First-principles data

We ran SCAN+rVV10 on Ti3MoCu2 [P-3m1] and found that its density of electronic states g(E) within roughly 0.2 eV on either side of the Fermi level is 1.048 states/eV per atom.
When La2AsTe [#166] is calculated with LDA, the density of electronic states g(E) within roughly 0.2 eV on either side of the Fermi level is 0.385 states/eV per atom, the ⟨vF⟩ is 6.316 10⁵ m/s, the Hill shear modulus is 39.13 GPa, the E_Hill is 99.16 GPa, the elastic tensor component C11 is 121.5 GPa and the elastic tensor component C12 is 35.63 GPa.
When Pt2HfMgSr [#119] is calculated with r²SCAN, the density of electronic states g(E) within roughly 0.2 eV on either side of the Fermi level is 0.590 states/eV per atom, the polarization-averaged intraband plasma energy is 3.547 eV, the ab-plane unscreened plasma frequency is 3.751 eV, the c-axis unscreened plasma energy is 3.100 eV, the orientationally averaged ρλ figure of merit is 17.84 10⁻¹⁶ Ω m² and the ρλ perpendicular to the c-axis is 15.89 10⁻¹⁶ Ω m².
When SnAu7 [#225] (using the Pt7Sn cell parameters) is calculated with PBEsol, the density of electronic states g(E) within roughly 0.2 eV on either side of the Fermi level is 0.292 states/eV per atom.
We ran r²SCAN on NbTi2C2 [#15] and found that its density of electronic states g(E) within roughly 0.2 eV on either side of the Fermi level is 0.470 states/eV per atom.
We ran r²SCAN on GaCuRhMg [#47] and found that its density of electronic states g(E) within roughly 0.2 eV on either side of the Fermi level is 0.439 states/eV per atom, its ⟨vF⟩ is 5.829 10⁵ m/s, its polarization-averaged intraband plasma energy is 6.276 eV and its orientationally averaged ρλ figure of merit is 9.537 10⁻¹⁶ Ω m².
When SnPdY2 [#38] (using the Y2PdGe cell parameters) is calculated with LDA, the density of electronic states g(E) within roughly 0.2 eV on either side of the Fermi level is 0.589 states/eV per atom and the ⟨vF⟩ is 3.129 10⁵ m/s.
We ran PBEsol on SnTiScN [#164] and found that its density of electronic states g(E) within roughly 0.2 eV on either side of the Fermi level is 0.474 states/eV per atom, its Hill shear modulus is 86.45 GPa, its E_Hill is 213.1 GPa, its elastic tensor component C11 is 249.2 GPa, its elastic tensor component C12 is 81.89 GPa and its elastic tensor component C13 is 69.21 GPa.
When Lu2AgSn [Fm-3m] is calculated with AM05, the density of electronic states g(E) within roughly 0.2 eV on either side of the Fermi level is 0.964 states/eV per atom and the ⟨vF⟩ is 3.035 10⁵ m/s.
We ran r²SCAN on GaPd2La2As [#187] and found that its density of electronic states g(E) within roughly 0.2 eV on either side of the Fermi level is 0.741 states/eV per atom, its polarization-averaged intraband plasma energy is 3.431 eV, its ab-plane unscreened plasma frequency is 3.756 eV, its c-axis unscreened plasma energy is 2.666 eV, its orientationally averaged ρλ figure of merit is 17.71 10⁻¹⁶ Ω m² and its ρλ perpendicular to the c-axis is 17.46 10⁻¹⁶ Ω m².
We ran PBEsol on Ni3Ge [#194] (uniaxially strained by +2.4% along [1-100]) and found that its density of electronic states g(E) within roughly 0.2 eV on either side of the Fermi level is 0.663 states/eV per atom, its strain energy is 4.523 meV per atom and its uniaxial stress (tension positive) is 5.456 GPa.
When MoPdZn2 [P4/mmm] is calculated with r2SCAN+SOC, the density of electronic states g(E) within roughly 0.2 eV on either side of the Fermi level is 0.468 states/eV per atom and the ⟨vF⟩ is 5.748 10⁵ m/s.
We ran WC on Ru2Pt [I4/mmm] and found that its density of electronic states g(E) within roughly 0.2 eV on either side of the Fermi level is 0.891 states/eV per atom and its ⟨vF⟩ is 5.351 10⁵ m/s.
When ZnBa2Si [#160] (using the Ba2AuSi cell parameters) is calculated with r2SCAN+SOC, the density of electronic states g(E) within roughly 0.2 eV on either side of the Fermi level is 0.690 states/eV per atom and the ⟨vF⟩ is 2.404 10⁵ m/s.
We ran rSCAN on TiP-type ZrAs [P63/mmc] (+1.8% shear strain between [11-20] and [0001]) and found that its density of electronic states g(E) within roughly 0.2 eV on either side of the Fermi level is 0.319 states/eV per atom, its strain energy is 2.375 meV per atom and its tangential stress is 2.068 GPa.
We ran HSE06 on NiCoHfSi3 [#160] (+1% (0001) biaxial strain) and found that its density of electronic states g(E) within roughly 0.2 eV on either side of the Fermi level is 0.263 states/eV per atom, its strain energy is 2.568 meV per atom and its mean in-plane stress σ∥ (positive = tensile) is 2.852 GPa.
When PbCuCs2F6 [#225] is calculated with LAK, the density of electronic states g(E) within roughly 0.2 eV on either side of the Fermi level is 0.394 states/eV per atom, the DOS spin polarization near EF is -100 % and the maximum local spin moment is 0.757 μB.
When GeSi5C2 [Pmm2] (+3.6% uniaxial strain along [100], other dimensions held) is calculated with PBEsol, the density of electronic states g(E) within roughly 0.2 eV on either side of the Fermi level is 0.101 states/eV per atom, the strain energy is 9.781 meV per atom and the uniaxial stress (tension positive) is 6.462 GPa.
When TiCuZnIn [F-43m] is calculated with r²SCAN (remark: doubtful: the average over energy may be far from the value at the Fermi level itself, and can even change the other way), the density of electronic states g(E) within roughly 0.2 eV on either side of the Fermi level is 0.541 states/eV per atom.
We ran PBEsol on WC-type MoN [P-6m2] and found that its density of electronic states g(E) within roughly 0.2 eV on either side of the Fermi level is 0.532 states/eV per atom, its ⟨vF⟩ is 6.421 10⁵ m/s, its Hill shear modulus is 186.2 GPa, its E_Hill is 479.9 GPa, its elastic tensor component C11 is 650.8 GPa and its elastic tensor component C12 is 192.4 GPa. In experiments on MoN (P63mc), the shear modulus is 190 GPa (ultrasonic sound velocities).
We ran HSE06 on BaAlAu2Zn [I-4m2] and found that its density of electronic states g(E) within roughly 0.2 eV on either side of the Fermi level is 0.429 states/eV per atom.
We ran PBEsol on PdNi2AgSn2 [Cmmm] (+1.6% biaxial strain in the (100) plane) and found that its density of electronic states g(E) within roughly 0.2 eV on either side of the Fermi level is 0.511 states/eV per atom, its strain energy is 4.220 meV per atom and its mean in-plane stress σ∥ (positive = tensile) is 2.464 GPa.
When Nb2Cr3Co [R-3m] is calculated with AM05, the density of electronic states g(E) within roughly 0.2 eV on either side of the Fermi level is 1.570 states/eV per atom.
When Ge5Si2C [#35] (8 GPa) is calculated with r²SCAN, the density of electronic states g(E) within roughly 0.2 eV on either side of the Fermi level is 0.040 states/eV per atom.